Simulation summary

vdW-DF-cx gives BaMgZnGa<sub>2</sub> (No. 5) a density of states within about 0.4 eV of the Fermi energy of 0.454 states/eV per atom. WC gives Au<sub>2</sub>ZnSiS<sub>4</sub> (No. 82) a volume of 20 Å^3/atom. In the lab, VSe (P63/mmc) shows a volume of 16.59 Å³/atom (diffraction). MACE-MPA-0 (machine-learned potential) predicts that VSe (P63/mmc) (remark: not the ground state) has a volume of 18 Å^3/atom. LAK predicts that HfWTi<sub>3</sub>C<sub>5</sub> (No. 160) (pressure: 2 GPa) has a density of states within about 0.2 eV of the Fermi energy of 0.198 states/eV per atom. GW (G₀W₀@HSE06) gives NS (P21/c) a computed energy band gap of 4.8 eV. MACE-MPA-0 (machine-learned potential) predicts that K<sub>2</sub>BaIrO<sub>5</sub> (No. 71) (+0.5% (001) biaxial strain) has a strain energy E<sub>s</sub> of 0.405 meV atom⁻¹ and an avg. in-plane stress (+ = tension) of 0.761 GPa. LDA gives Ti2Sn (P63/mmc) a density of states within about 0.2 eV of the Fermi energy of 0.667 states/eV per atom. PET-OMat-S+D3(BJ) (machine-learned potential) predicts that SnSSe (No. 49) has a formation energy per atom of -0.3 eV atom⁻¹. SevenNet-l3i5 (machine-learned potential) predicts that EuNi2Ga (P63/mmc) has a bulk modulus B of 72 GPa. PBEsol+SOC predicts that PtPd<sub>3</sub>Co<sub>4</sub> (No. 139) has a density of states within about 0.2 eV of the Fermi energy of 1.183 states/eV per atom, a largest atomic spin magnetic moment of 1.840 Bohr magnetons and a maximum on-site orbital magnetic moment (absolute value) of 0.105 Bohr magnetons. BEEF-vdW predicts that CsSnH (No. 11) has a bulk modulus B of 10 GPa. LDA gives NaBrF (No. 139) a computed energy band gap of 0.7 eV. MACE-MPA-0 (machine-learned potential) gives NbMnPtAl (No. 216) a lowest zone-centre optic mode frequency (negative when imaginary) of 127.9 cm^-1. As measured, unstrained InP (F-43m) has an electron mass of 0.08 m_e (300 K). HSE06 predicts that zinc-blende InP (F-43m) (+2.25% shear strain between [001] and [110]) has an electron effective mass of 0.08 m_e. PBEsol predicts that ZrHfPd<sub>2</sub>Si<sub>4</sub> (No. 6) has a formation energy per atom of -0.6 eV atom⁻¹. PET-MAD-S 1.6 (machine-learned potential) predicts that Cs<sub>4</sub>Rb<sub>2</sub>SbP (No. 187) has a volume of 49 Å^3/atom.